Computed values

NbTi₃C₄ in R3̄m, fixed Zr₃NbC₄ cell / PBE / mean density of states in a window of roughly ±0.2 eV centred on E_F: 0.311 states/eV per atom
Fe₂OF₃ in Cmcm, (001) in-plane biaxial strain of +0.5% / PBE (remark: not the ground state) / maximum spin magnetic moment on a single atom: 3.952 Bohr magnetons / strain energy per atom: 0.121 meV/atom / average of the two in-plane principal stresses (tension taken as positive): 0.724 GPa
CrSBr in Pmmn / LDA+U / maximum spin magnetic moment on a single atom: 2.996 Bohr magnetons [experiment: ordered moment = 3.09 μB (orthorhombic FeOCl-type, for Cr, 1.8 K, neutron powder diffraction)]
In₃B₄N₇ in Cm, under 2 GPa / vdW-DF-C09 / orientationally averaged effective hole mass (harmonic average): 1.437 m₀
GaSc₆N₇ in R3̄m / PBEsol / crystal density: 4.768 g/cc / nearest-neighbor distance averaged over all atoms: 2.212 angstrom / unit-cell parameter a: 3.144 angstrom / c-axis lattice parameter: 53.41 angstrom / average Ga-site bond length (6 nearest neighbors): 2.164 angstrom
RhMnHo in Pnma / PBE / unit-cell parameter a: 7.006 angstrom / cell parameter along the b axis: 4.008 angstrom / c-axis lattice parameter: 8.116 angstrom
Co₂Ta in Fd3̄m / PBE / mean density of states in a window of roughly ±0.2 eV centred on E_F: 1.379 states/eV per atom / spin polarization near the Fermi level: -19.24 % / maximum spin magnetic moment on a single atom: 0.320 Bohr magnetons
Al4PAs3 in Amm2 / LDA / total energy with respect to the Cm configuration with 42% unlike-atom pairs: 1.503 meV/atom
SnRuSr₂O₆ in P4/mmm / PBE / mean density of states in a window of roughly ±0.2 eV centred on E_F: 0.333 states/eV per atom / spin polarization near the Fermi level: 8.00 %
ordered AlP₀.₆As₀.₄ in I4̄m2 / PET-OMAD-S (machine-learned potential) / cell volume per atom: 21.4 Å³ per atom
NbTi₃Si₈ in Amm2 / LDA / ΔH_f: -0.64 eV per atom
LaAs2FeO6 in R3m / PBE / magnetic moment: 0.50 μ_B/atom
ZrY₂SiO₇ in Cm / r2SCAN+rVV10 / electron effective mass m*: 0.51 m₀
hafnia in Pca2₁, +0.8% [100] uniaxial strain / PBEsol / unit-cell parameter a: 5.270 angstrom / cell parameter along the b axis: 5.005 angstrom / c-axis lattice parameter: 5.034 angstrom / crystal density: 10.53 g/cc / nearest-neighbor distance averaged over all atoms: 2.059 angstrom / min. O–1NN distance: 2.029 angstrom [experiment: unstrained HfO2 (phase not stated): density = 10.2 g/cm³]
VHfO₄ in I4̄m2, initial space group I4̄m2 / PBEsol / magnetic moment: 0.16 μ_B/atom
ordered Pt₂Ge₀.₅Si₀.₅ in C2/m / MACE-MPA-0 (machine-learned potential) (remark: doubtful) / cell volume per atom: 16.2 Å³ per atom